We ran DFT (PBE) on rocksalt lanthanum monosulfide (Fm-3m) and found that its elastic constant C11 is 195.2 GPa, its elastic constant C12 is 26.58 GPa, its elastic constant C44 is 19.80 GPa, its Poisson's ratio (Hill average) is 0.305, its longitudinal speed of sound in a polycrystal is 4.883 km/s and its transverse speed of sound in a polycrystal is 2.586 km/s.
We ran DFT (LDA) on BN (F-43m) and found that its energy relative to the wurtzite structure is -17.92 meV/atom.
Measurements on BP (F-43m) find a smallest direct gap of 4.25 eV (film, photo- and electroreflectance). When zincblende boron phosphide (at a pressure of 20 GPa) is calculated with HSE06@PBE, the computed smallest direct gap is 4.510 eV.
In the lab, Ta (Im-3m) shows a resistivity of 12.45 μΩ cm (bcc, 298 K). We ran DFT (PBEsol) on cubic Ta (tantalum metal) (Im-3m) and found that its phonon-limited resistivity at 300 K is 12.4 μΩ cm.
We ran DFT (PBEsol) on hexagonal CdAuSn (P6_3/mmc) (remark: doubtful: the cell is unstable against strain in DFT) and found that its elastic constant C11 is 54.38 GPa, its elastic constant C12 is 115.0 GPa, its elastic constant C13 is 60.93 GPa, its elastic constant C33 is 136.4 GPa and its elastic constant C44 is -0.01 GPa.
When tetragonal TiTaRu2 (P4/mmm) is calculated with DFT (r2SCAN), the formation energy is -0.61 eV/atom.
As measured, TiB2 (P6/mmm) has a resistivity of 6.7 μΩ cm (single crystal, 298 K, 16.5 and 90 deg orientation to growth axis). When AlB2-type titanium diboride is calculated with DFT (PBEsol) (remark: doubtful), the phonon-limited resistivity at 300 K is 6.4 μΩ cm.
In the lab, unstrained SiC (6H, P63mc) shows a band gap of 2.86 eV (300 K). When hexagonal SiC (silicon carbide) (P-6m2) (-1.5% biaxial strain parallel to (0001)) is calculated with hybrid DFT (HSE06), the computed band gap is 2.55 eV.
When LiH (Fm-3m) is calculated with DFT (LDA), the computed band gap is 2.54 eV.
We ran MS2 on cubic ordered Zn0.75Cd0.25Se (P-43m) (remark: doubtful: it includes the strain energy of another functional's geometry) and found that its energy of mixing from ZnSe and CdSe in the F-43m structure is 13.39 meV/atom.
In experiments on PbO2 (P42/mnm), the volume is 13.88 Å³/atom (diffraction). When β-PbO2 (P42/mnm) is calculated with DFT (LDA), the volume is 13.7 Å³/atom.
We ran DFT (PBEsol) on trigonal GaBPSb (P3m1) and found that its volume is 19.0 Å³/atom.
When alpha-beryllia (-0.5% biaxial strain parallel to (0001)) is calculated with Tersoff (force field), the energy relative to the unstrained cell is 0.639 meV/atom and the mean in-plane stress, positive in tension is -2.785 GPa.
We ran DFT (PBEsol) on cubic Ba4SO3 (Pm-3m) and found that its volume is 24.0 Å³/atom.
Experimentally, unstrained ZnSe (zincblende, F-43m) has a band gap of 2.67 eV. When zinc-blende ZnSe (F-43m) (-1% biaxial strain in the (001) plane) is calculated with HSE06@PBE, the computed band gap is 2.40 eV.
When hexagonal Ta2WN3 (P-6m2) is calculated with PET-MAD-S 1.6 (machine-learned potential), the shear modulus (Hill average) is 175.6 GPa, the Young's modulus (Hill average) is 435.8 GPa, the elastic constant C11 is 513.3 GPa, the elastic constant C12 is 178.9 GPa, the elastic constant C13 is 129.5 GPa and the elastic constant C33 is 622.2 GPa.
We ran DFT (PBEsol) on half-Heusler TiNiGe and found that its mean electron effective mass is 0.88 m_e.
We ran DFT (PBEsol) on Cd2ZnSe3 (I-4m2) and found that its elastic constant C13 is 48.97 GPa, its elastic constant C33 is 72.86 GPa, its elastic constant C44 is 25.57 GPa, its Poisson's ratio (Hill average) is 0.351, its longitudinal speed of sound in a polycrystal is 3.806 km/s and its transverse speed of sound in a polycrystal is 1.821 km/s.
As measured, unstrained Pt (Fm-3m) has a plasma energy of 6.6 eV (300 K, infrared Drude fit). We ran DFT (PBEsol) on Pt (platinum) (-1.6% [110] uniaxial strain) and found that its density of states within about 0.2 eV of the Fermi level is 1.761 states/eV per atom, its mean Fermi velocity is 4.386 10⁵ m/s, its Drude plasma energy (mean over directions) is 8.936 eV, its resistivity times mean free path, ρλ (mean over directions) is 3.482 10⁻¹⁶ Ω m², its energy relative to the unstrained cell is 2.515 meV/atom and its uniaxial stress, positive in tension is -3.809 GPa.
When cubic LaZn (Pm-3m) is calculated with DFT (PBEsol), the density of states within about 0.2 eV of the Fermi level is 1.008 states/eV per atom, the mean Fermi velocity is 4.278 10⁵ m/s, the shear modulus (Hill average) is 26.93 GPa, the Young's modulus (Hill average) is 69.15 GPa, the elastic constant C11 is 73.71 GPa and the elastic constant C12 is 43.17 GPa.
When zincblende boron arsenide (+2.4% biaxial strain parallel to (001)) is calculated with DFT (r2SCAN), the hole mass (harmonic mean over directions) is 0.205 m_e, the energy relative to the unstrained cell is 14.77 meV/atom and the mean in-plane stress, positive in tension is 7.184 GPa.
We ran DFT (PBEsol) on Al3P2Sb (I-4m2) (-0.8% biaxial strain in the (001) plane) and found that its volume is 22.9 Å³/atom.
When tetragonal TiWN (P4/nmm) is calculated with DFT (LDA), the density of states within about 0.2 eV of the Fermi level is 0.801 states/eV per atom.
Experiment gives Li2S (Fm-3m) at ambient pressure a volume of 15.62 Å³/atom (diffraction). When antifluorite lithium sulphide (Fm-3m) (at a pressure of 5 GPa) is calculated with DFT (PBE), the volume is 14.0 Å³/atom.
We ran DFT (PBEsol) on VNbCN (P3m1) and found that its density is 7.310 g/cm³, its mean distance to the nearest neighbour is 2.102 Å, its lattice constant a is 2.921 Å, its lattice constant c is 5.221 Å and its mean distance from the V site to its 6 nearest neighbours is 2.086 Å.
We ran DFT (PBEsol) on cubic ScAuGe (F-43m) and found that its hole mass (harmonic mean over directions) is 0.240 m_e, its shear modulus (Hill average) is 44.83 GPa, its Young's modulus (Hill average) is 118.3 GPa, its elastic constant C11 is 147.0 GPa and its elastic constant C12 is 90.29 GPa.
In the lab, Ag (Fm-3m) shows a volume of 16.87 Å³/atom (diffraction). When Ag (elemental silver) is calculated with DFT (PBE), the volume is 17.8 Å³/atom.
When FeSi (P213) at ambient pressure is measured, the shear modulus is 116.5 GPa (ultrasonic interferometry with synchrotron X-rays), the Young's modulus is 310 GPa, the C11 is 316.7 GPa (single crystal, 300 K), the C12 is 112.9 GPa (single crystal, 292.8 K, ultrasonic pulse-echo) and the C44 is 125.2 GPa (single crystal, 300 K). We ran DFT (PBEsol) on ε-iron monosilicide (at a pressure of 8 GPa) and found that its shear modulus (Hill average) is 167.9 GPa, its Young's modulus (Hill average) is 419.2 GPa, its elastic constant C11 is 483.9 GPa, its elastic constant C12 is 174.2 GPa, its elastic constant C44 is 177.2 GPa and its Poisson's ratio (Hill average) is 0.248.
Measurements on HgSe (F-43m) at ambient pressure find a volume of 27.98 Å³/atom (diffraction). When tiemannite (mercuric selenide) (at a pressure of 8 GPa) is calculated with r2SCAN+D3(BJ), the volume is 26.1 Å³/atom.
When trigonal Ga2AlN3 (P-3m1) is calculated with PBE+rVV10L, the volume is 9.2 Å³/atom.
We ran DFT (PBEsol) on cubic WV2Ru (Fm-3m) and found that its density of states within about 0.2 eV of the Fermi level is 0.550 states/eV per atom, its mean Fermi velocity is 3.112 10⁵ m/s, its shear modulus (Hill average) is 125.8 GPa, its Young's modulus (Hill average) is 327.3 GPa, its elastic constant C11 is 495.6 GPa and its elastic constant C12 is 162.7 GPa.
When antifluorite magnesium stannide (Fm-3m) is calculated with WC+SOC (remark: doubtful), the density of states within about 0.2 eV of the Fermi level is 0.088 states/eV per atom.